DFT results

* rhombohedral Ga5PAsSb3 [R3m, no. 160]: r2SCAN+rVV10 cell volume per atom 25.5 Å^3/atom
* monoclinic Cu4SnSiS6 [Cm, no. 8]: HISS computed lowest direct bandgap 2.203 eV; vs observed: Cu2Sn0.5Si0.5S3 (alloy, Cc): band gap = 1.4 eV